Computed values

1. O2Si (space group Pna21): DFT (PBEsol) cell length a 5.104 Å, b-axis lattice constant 7.068 Å, c lattice constant 5.059 Å, crystallographic density D_x 2.187 g/cc, average distance from each atom to its closest neighbor 1.620 Å, minimum nearest-neighbour distance for Si 1.619 Å; vs experiment: O2Si (amorphous, fused quartz fiber): density = 2.2 g/cm³
2. ordered Ba0.5Sr0.5NbO3 (space group P4/mmm), (001) biaxial strain, ε = -2.25%: DFT (PBEsol) cell length a 3.959 Å, c lattice constant 8.220 Å, crystallographic density D_x 6.531 g/cc, average distance from each atom to its closest neighbor 2.159 Å, shortest Nb–neighbor distance in the first coordination shell 1.980 Å, longest Nb–neighbour distance in the first coordination sphere 2.090 Å
3. Th3Tl5 (space group Cmcm): r2SCAN meta-GGA cell length a 10.36 Å, b-axis lattice constant 8.404 Å, c lattice constant 10.47 Å, crystallographic density D_x 12.52 g/cc, average distance from each atom to its closest neighbor 3.166 Å, shortest Th–neighbor distance in the first coordination shell 3.151 Å
4. ordered Ta0.5Nb0.5SbO5 (space group Pm), (100) biaxial strain, ε = +0.75%: DFT (PBEsol) cell length a 3.845 Å, b-axis lattice constant 3.856 Å, c lattice constant 13.13 Å, crystallographic density D_x 5.780 g/cc, average distance from each atom to its closest neighbor 1.927 Å, shortest O–neighbor distance in the first coordination shell 1.856 Å
5. As2Ge2Te5 (space group P-3m1), uniaxial strain ∥ [11-20]: +0.5%: rev-vdW-DF2 cell length a 4.152 Å, c lattice constant 16.64 Å, crystallographic density D_x 6.220 g/cc, average distance from each atom to its closest neighbor 2.915 Å, shortest Ge–neighbor distance in the first coordination shell 2.957 Å, longest Ge–neighbour distance in the first coordination sphere 2.986 Å; vs experiment: unstrained As2Ge2Te5 (trigonal, P-3m1): a = 4.084, c = 17.01 Å, density = 6.3 g/cm³ (X-ray density)
6. BaBiNa (space group P-62m), (0001) biaxial strain, ε = +0.75%: DFT (PBEsol) cell length a 8.624 Å, c lattice constant 5.078 Å, crystallographic density D_x 5.625 g/cc, average distance from each atom to its closest neighbor 3.400 Å, shortest Bi–neighbor distance in the first coordination shell 3.283 Å, longest Bi–neighbour distance in the first coordination sphere 3.627 Å; vs experiment: unstrained BaBiNa (P-62m): a = 8.591, c = 5.091 Å (diffraction)
7. HfSiO4 (space group Cmmm): DFT (PBEsol) cell length a 6.329 Å, b-axis lattice constant 6.501 Å, c lattice constant 2.945 Å, crystallographic density D_x 7.414 g/cc, average distance from each atom to its closest neighbor 1.848 Å, shortest Si–neighbor distance in the first coordination shell 1.768 Å; vs experiment: HfSiO4 (hafnon, I41/amd): density = 6.97 g/cm³ (calculated from X-ray cell, synthetic)
8. CoSiV (space group Amm2), (001) biaxial strain, ε = +3%: DFT (PBEsol) cell length a 7.481 Å, b-axis lattice constant 4.850 Å, c lattice constant 7.861 Å, crystallographic density D_x 6.425 g/cc, average distance from each atom to its closest neighbor 2.395 Å, shortest Co–neighbor distance in the first coordination shell 2.248 Å
9. ordered Mn2Ga0.5Al0.5B2 (space group C2/m), (010) biaxial strain, ε = +1.5%: DFT (PBE) cell length a 5.879 Å, b-axis lattice constant 5.640 Å, c lattice constant 5.871 Å, crystallographic density D_x 6.339 g/cc, average distance from each atom to its closest neighbor 2.028 Å, shortest Ga–neighbor distance in the first coordination shell 2.375 Å
10. NbS8Sn2W (space group Cm), uniaxial strain ∥ [100]: +3%: PBE+D3(BJ) cell length a 12.62 Å, b-axis lattice constant 6.825 Å, c lattice constant 6.232 Å, crystallographic density D_x 5.124 g/cc, average distance from each atom to its closest neighbor 2.448 Å, shortest W–neighbor distance in the first coordination shell 2.370 Å
11. Ga2NP (space group P3m1): DFT (PBE) cell length a 3.554 Å, c lattice constant 5.905 Å, crystallographic density D_x 4.742 g/cc, average distance from each atom to its closest neighbor 2.090 Å, shortest Ga–neighbor distance in the first coordination shell 1.979 Å, longest Ga–neighbour distance in the first coordination sphere 2.383 Å
12. Sb2SrZn2 (space group P-3m1), uniaxial strain ∥ [11-20]: +1.5%: r2SCAN meta-GGA cell length a 4.516 Å, c lattice constant 7.710 Å, crystallographic density D_x 5.581 g/cc, average distance from each atom to its closest neighbor 2.836 Å, shortest Zn–neighbor distance in the first coordination shell 2.707 Å, longest Zn–neighbour distance in the first coordination sphere 2.789 Å; vs experiment: unstrained Sb2SrZn2 (P-3m1): a = 4.5, c = 7.716 Å (diffraction)
13. InLuV (space group Fmm2), (010) biaxial strain, ε = -1.5%: DFT (PBEsol) cell length a 4.742 Å, b-axis lattice constant 4.874 Å, c lattice constant 10.47 Å, crystallographic density D_x 9.353 g/cc, average distance from each atom to its closest neighbor 2.851 Å, shortest Lu–neighbor distance in the first coordination shell 2.917 Å
14. ordered SnTiS0.5Se3.5 (space group P3m1): rev-vdW-DF2 cell length a 3.691 Å, crystallographic density D_x 5.344 g/cc, average distance from each atom to its closest neighbor 2.627 Å, shortest Sn–neighbor distance in the first coordination shell 2.698 Å, longest Sn–neighbour distance in the first coordination sphere 2.700 Å
15. ordered In0.4Ga0.6Sb (space group R3m), (0001) biaxial strain, ε = -2%: DFT (PBE) cell length a 4.427 Å, c lattice constant 55.95 Å, crystallographic density D_x 5.496 g/cc, average distance from each atom to its closest neighbor 2.711 Å, shortest Ga–neighbor distance in the first coordination shell 2.684 Å, longest Ga–neighbour distance in the first coordination sphere 2.705 Å
16. ordered W0.5Mo0.5S0.5Se1.5 (space group P3m1): rev-vdW-DF2 cell length a 3.269 Å, c lattice constant 12.87 Å, crystallographic density D_x 7.653 g/cc, average distance from each atom to its closest neighbor 2.502 Å
17. C2GeIn4 (space group R3m), at 2 GPa: rev-vdW-DF2 cell length a 3.535 Å, c lattice constant 38.84 Å, crystallographic density D_x 6.589 g/cc, average distance from each atom to its closest neighbor 2.418 Å, shortest C–neighbor distance in the first coordination shell 2.142 Å, longest C–neighbour distance in the first coordination sphere 2.383 Å
18. Ti3CN2 (space group P-3m1), +1% biaxial strain in the (11-20) plane: DFT (PBE) cell length a 3.043 Å, c lattice constant 7.479 Å, crystallographic density D_x 5.125 g/cc, average distance from each atom to its closest neighbor 2.132 Å, shortest N–neighbor distance in the first coordination shell 2.126 Å, longest N–neighbour distance in the first coordination sphere 2.187 Å
19. CdNa2Se4Sn (space group C2/m), (010) biaxial strain, ε = -2.25%: DFT (PBEsol) cell length a 13.73 Å, b-axis lattice constant 4.028 Å, c lattice constant 6.756 Å, crystallographic density D_x 5.350 g/cc, average distance from each atom to its closest neighbor 2.747 Å, shortest Se–neighbor distance in the first coordination shell 2.640 Å
20. O2Ti (space group P3121), uniaxial strain ∥ [11-20]: +1%: r2SCAN meta-GGA cell length a 5.713 Å, c lattice constant 6.243 Å, crystallographic density D_x 2.241 g/cc, average distance from each atom to its closest neighbor 1.809 Å, shortest Ti–neighbor distance in the first coordination shell 1.808 Å, longest Ti–neighbour distance in the first coordination sphere 1.811 Å; vs experiment: unstrained O2Ti (rutile, P42/mnm): density = 4.25 g/cm³ (from X-ray cell)
21. AsBiO4Y4 (space group C2/m), uniaxial strain ∥ [010]: -1.5%: DFT (PBEsol) cell length a 13.52 Å, b-axis lattice constant 3.752 Å, c lattice constant 7.604 Å, crystallographic density D_x 6.292 g/cc, average distance from each atom to its closest neighbor 2.428 Å, shortest As–neighbor distance in the first coordination shell 3.351 Å
22. CdZnSeTe (space group P3m1), +0.8% uniaxial strain along [11-20]: DFT (PBEsol) cell length a 4.290 Å, c lattice constant 7.029 Å, crystallographic density D_x 5.666 g/cc, average distance from each atom to its closest neighbor 2.541 Å, shortest Cd–neighbor distance in the first coordination shell 2.641 Å, longest Cd–neighbour distance in the first coordination sphere 2.805 Å
23. FeGa3 (space group P42/mnm), -1% biaxial strain in the (001) plane: r2SCAN meta-GGA cell length a 6.125 Å, c lattice constant 6.552 Å, crystallographic density D_x 7.162 g/cc, average distance from each atom to its closest neighbor 2.340 Å, shortest Fe–neighbor distance in the first coordination shell 2.311 Å, longest Fe–neighbour distance in the first coordination sphere 2.719 Å; vs experiment: unstrained FeGa3 (tetragonal, P42/mnm): a = 6.267, c = 6.56 Å (powder XRD)
24. ordered Hf0.5Zr0.5Se2 (space group P-3m1), (0001) biaxial strain, ε = -1%: PBE+D3(BJ) cell length a 3.689 Å, c lattice constant 12.15 Å, crystallographic density D_x 6.793 g/cc, average distance from each atom to its closest neighbor 2.668 Å, shortest Se–neighbor distance in the first coordination shell 2.664 Å, longest Se–neighbour distance in the first coordination sphere 2.673 Å
25. CdSn2Zn3O6 (space group Pmm2): PBE+D3(BJ) cell length a 3.558 Å, b-axis lattice constant 12.20 Å, c lattice constant 4.349 Å, crystallographic density D_x 5.646 g/cc, average distance from each atom to its closest neighbor 2.033 Å, shortest Zn–neighbor distance in the first coordination shell 1.950 Å
26. Cr3Li2NbO8 (space group Cc): PBE+U cell length a 5.951 Å, b-axis lattice constant 10.34 Å, c lattice constant 9.646 Å, β (conventional cell) 90.00 °
27. Al4Cu15 (space group P4/mmm): r2SCAN meta-GGA cell length a 3.623 Å, c lattice constant 17.81 Å, crystallographic density D_x 7.536 g/cc, average distance from each atom to its closest neighbor 2.521 Å, shortest Cu–neighbor distance in the first coordination shell 2.412 Å, longest Cu–neighbour distance in the first coordination sphere 2.583 Å
28. breithauptite (NiSb) (space group P63/mmc): DFT (PBE) cell length a 3.969 Å, c lattice constant 5.161 Å, crystallographic density D_x 8.510 g/cc, average distance from each atom to its closest neighbor 2.605 Å, shortest Sb–neighbor distance in the first coordination shell 2.630 Å, longest Sb–neighbour distance in the first coordination sphere 2.630 Å; vs experiment: a = 3.94, c = 5.14 Å (NiAs type), density = 8.639 g/cm³ (breithauptite, niccolite type, 298 K, X-ray diffraction)
29. Al4CoNiRu2 (space group Cmmm), (001) biaxial strain, ε = -3%: r2SCAN meta-GGA cell length a 5.720 Å, b-axis lattice constant 11.14 Å, c lattice constant 3.028 Å, crystallographic density D_x 7.362 g/cc, average distance from each atom to its closest neighbor 2.491 Å, shortest Al–neighbor distance in the first coordination shell 2.480 Å
30. Mo5Nb2Ti (space group Cm): r2SCAN meta-GGA cell length a 9.574 Å, b-axis lattice constant 4.505 Å, c lattice constant 6.396 Å, crystallographic density D_x 9.146 g/cc, average distance from each atom to its closest neighbor 2.723 Å, β (conventional cell) 110.1 °
31. ordered In0.5Ga0.5P0.5Sb0.5 (space group Pm), uniaxial strain ∥ [100]: -2.25%: DFT (PBEsol) cell length a 5.856 Å, b-axis lattice constant 4.252 Å, c lattice constant 8.547 Å, crystallographic density D_x 5.263 g/cc, average distance from each atom to its closest neighbor 2.501 Å, shortest Sb–neighbor distance in the first coordination shell 2.594 Å
32. Bi2Ge2Te5 (space group R3m), uniaxial strain ∥ [1-100]: -1%: rev-vdW-DF2 cell length a 4.259 Å, c lattice constant 54.12 Å, crystallographic density D_x 6.996 g/cc, average distance from each atom to its closest neighbor 2.979 Å, shortest Bi–neighbor distance in the first coordination shell 3.046 Å, longest Bi–neighbour distance in the first coordination sphere 3.288 Å; vs experiment: unstrained Bi2Ge2Te5 (trigonal, P-3m1): density = 7.17 g/cm³ (293 K, from X-ray cell)